{"compound": "indium phosphide", "system": "-2.25% (110) biaxial strain, out-of-plane dimension fixed", "method": "HSE06", "calculated bandgap energy [eV]": 1.59, "lab value": "unstrained InP (F-43m): band gap 1.34 eV (298 K)"}
{"compound": "InGa3N4", "space_group": "I-42m", "method": "HSE06", "calculated bandgap energy [eV]": 2.15, "lab value": "In0.25Ga0.75N (alloy, wurtzite, P63mc): band gap 2.71 eV (film, spectroscopic ellipsometry)"}
{"compound": "Nb2Ir3Pt3", "space_group": "Fmmm", "method": "r2SCAN+D3(BJ)-ATM", "calculated bandgap energy [eV]": 0.00}
{"compound": "In6P2AsSb3", "space_group": "P3m1", "method": "WC", "calculated bandgap energy [eV]": 0.00}